DFT results

When MoTe2 [Pa-3] is calculated with rev-vdW-DF2, the average volume per atom is 25 Å³ per atom. Measurements on MoTe2 (P63/mmc) find a volume of 24.96 Å³/atom (diffraction).
When SnSiGe2 [P-4m2] is calculated with DFT (PBE), the average volume per atom is 26 Å³ per atom.
When Al3Ga4As7 [R3m] is calculated with DFT (PBE), the average volume per atom is 24 Å³ per atom.
When ordered Mg0.5Zn0.5O [R-3m] (-0.75% [0001] uniaxial strain) is calculated with PET-OMat-S+D3(BJ) (machine-learned potential), the average volume per atom is 10 Å³ per atom.
When Al6N5As [Cm] is calculated with DFT (PBEsol), the average volume per atom is 12 Å³ per atom.
We ran PET-OMAD-S (machine-learned potential) on Nb5Ga13 [Cmmm] (-2% [001] uniaxial strain) and found that its average volume per atom is 16 Å³ per atom. As measured, unstrained Nb5Ga13 (Cmmm) has a volume of 15.99 Å³/atom (diffraction).
When ordered Sn0.75Ge0.25O2 [Pmmm] is calculated with rigid-ion Morse (force field), the average volume per atom is 11 Å³ per atom.
We ran SevenNet-l3i5 (machine-learned potential) on HfZrCrN3 [Imm2] and found that its average volume per atom is 11 Å³ per atom.
We ran SevenNet-l3i5 (machine-learned potential) on Ba2ZrPbO6 [I4/m] and found that its average volume per atom is 16 Å³ per atom.
When Li2MnFeO4 [P2] (-1.5% biaxial strain parallel to (001)) is calculated with DFT (PBE), the average volume per atom is 9 Å³ per atom.
We ran SevenNet-0 (machine-learned potential) on Co2Ni3Si10 [I4/mmm] and found that its average volume per atom is 13 Å³ per atom.
We ran r2SCAN+rVV10 on CoNiSi4 [P4/mmm] (+2% biaxial strain parallel to (001)) and found that its average volume per atom is 13 Å³ per atom.
We ran GFN1-xTB (tight binding) on ordered Ga0.75Al0.25As [Cm] (Cm site ordering, fraction of unlike pairs = 46%) and found that its average volume per atom is 23 Å³ per atom.
When Fe2CoNiB4 [Pm] is calculated with revTPSS, the average volume per atom is 8 Å³ per atom.
We ran PET-MAD-S 1.6 (machine-learned potential) on Al3NAsSb [P3m1] and found that its average volume per atom is 20 Å³ per atom.
When SrCaNb2O6 [P4/mmm] is calculated with DFT (PBEsol), the average volume per atom is 13 Å³ per atom.